Simulation summary

Formula & Symmetry & Case & Method & Remark & top zone-centre optical mode [cm-1] & experimental value \\
\hline
rock-salt CsBr & Fm-3m & - & MACE-MPA-0 (machine-learned potential) & without LO-TO splitting & 72 & CsBr (Pm-3m): highest zone-centre phonon = 76.39 cm⁻¹ (measured phonon dispersion) \\
CaCd$_{2}$ & I4/mmm, No. 139 & - & DFT-PBEsol & without LO-TO splitting & 165 & - \\
TiNb$_{3}$CN$_{3}$ & P4/mmm, No. 123 & - & PET-OMat-S (machine-learned potential) & without LO-TO splitting & 553 & - \\
BaMgHfTiO6 & F-43m & - & MACE-MPA-0+D3(BJ) (machine-learned potential) & without LO-TO splitting & 844 & - \\
Ti$_{2}$GaAl & Pmm2, No. 25 & - & PET-OMat-S (machine-learned potential) & without LO-TO splitting & 309 & - \\
TaTe2 & - & sheet, +1.5% biaxial strain in its plane & CHGNet 0.3.0 (machine-learned potential) & without LO-TO splitting & 153 & - \\
SnSiC$_{2}$ & P$\bar{4}$m2, No. 115 & ε$_{biax}$ = -3% in the (110) plane & DFT-PBEsol & without LO-TO splitting & 731 & - \\
Si$_{2}$GeSn & P$\bar{4}$m2, No. 115 & (001)-plane biaxial strain: +2.4%, cell clamped out of plane & PET-OMat-S (machine-learned potential) & without LO-TO splitting & 346 & - \\
MgBrI & P3m1, No. 156 & +1.6% axial strain along [11$\bar{2}$0] at fixed cross-section & PET-MAD-S 1.6+D3(BJ) (machine-learned potential) & without LO-TO splitting & 278 & - \\
LaRu3Si2 & P6/mmm & - & DFT (r2SCAN) & doubtful: it relaxed to a cell whose proportions differ from the given one's by over 8%; without LO-TO splitting & 444 & - \\
GeSiS$_{2}$Se$_{2}$ & C2, No. 5 & - & PET-OMat-S (machine-learned potential) & doubtful: it relaxed to a cell whose proportions differ from the given one's by over 8%; without LO-TO splitting & 497 & - \\
α-silicon nitride & - & - & DFT-PBEsol & without LO-TO splitting & 1013 & highest zone-centre phonon = 1034 cm⁻¹ (powder, Raman spectroscopy at room temperature) \\
LaScAl$_{2}$O$_{6}$ & Fm$\bar{3}$m, No. 225 & - & SevenNet-l3i5 (machine-learned potential) & without LO-TO splitting & 797 & - \\
Hf$_{4}$GeAlC$_{2}$ & P$\bar{6}$m2, No. 187 & - & SevenNet-l3i5 (machine-learned potential) & without LO-TO splitting & 511 & - \\
Sc$_{5}$InN$_{6}$ & P2/m, No. 10 & - & PET-MAD-S 1.6 (machine-learned potential) & without LO-TO splitting & 655 & - \\
Ruddlesden-Popper Sr2SnO4 & I4/mmm & - & rigid-ion Morse (force field) & without LO-TO splitting & 752 & - \\
α-zirconium & - & - & DFT-PBEsol & without LO-TO splitting & 160 & - \\
InBPAs & Pmm2, No. 25 & - & PET-MAD-S 1.6 (machine-learned potential) & without LO-TO splitting & 619 & - \\
BaSe$_{2}$ (barium diselenide) & I4/mmm, No. 139 & - & DFT (r2SCAN) & without LO-TO splitting & 276 & - \\
Dion–Jacobson layered perovskite CsCa$_{2}$Nb$_{3}$O$_{10}$ & P4/mmm, No. 123 & - & DFT-PBE & without LO-TO splitting & 904 & - \\
TiNbCN & P4/mmm, No. 123 & - & DFT-PBEsol & without LO-TO splitting & 608 & - \\
rocksalt niobium mononitride & - & external pressure of 9 GPa & PET-OMat-S (machine-learned potential) & without LO-TO splitting & 378 & - \\
rock-salt NbC & Fm-3m & - & DFT-PBE & without LO-TO splitting & 517 & zone-centre TO phonon = 567 cm⁻¹ (zone-centre optical mode, TO and LO not distinguished) \\
Ni$_{5}$Li$_{4}$Ga & P4/m, No. 83 & - & PET-OMat-S (machine-learned potential) & without LO-TO splitting & 480 & - \\
GaAl$_{2}$N$_{2}$As & P3m1, No. 156 & - & PET-OMat-S (machine-learned potential) & without LO-TO splitting & 680 & - \\
AlBN$_{2}$ & P$\bar{4}$m2, No. 115 & under +2.4% shear between [100] and [001] & DFT (LDA) & without LO-TO splitting & 963 & - \\
Li$_{2}$CrF$_{6}$ & P4$_{2}$/mnm, No. 136 & - & PET-OMat-S (machine-learned potential) & without LO-TO splitting & 679 & - \\
B2 CoGa & - & (001)-plane biaxial strain: -4.5%, cell clamped out of plane & DFT (r2SCAN) & doubtful: differences from other cells or methods may come from unequal k-meshes, smearings or other settings; without LO-TO splitting & 304 & - \\
Na$_{2}$Ni$_{3}$SbO$_{8}$ & R$\bar{3}$m, No. 166 & - & CHGNet 0.3.0 (machine-learned potential) & without LO-TO splitting & 584 & - \\
HfSi$_{5}$N$_{8}$ & R$\bar{3}$m, No. 166 & fixed GeSi$_{5}$N$_{8}$ cell & DFT-PBEsol & without LO-TO splitting & 1008 & - \\
Li$_{2}$F & P$\bar{3}$m1, No. 164 & - & DFT-PBE & without LO-TO splitting & 515 & - \\
cubic perovskite KMgF3 & Pm-3m & - & DFT (LDA) & without LO-TO splitting & 522 & highest zone-centre phonon = 457 cm⁻¹ (at room temperature, by far-infrared reflectivity, on a single crystal) \\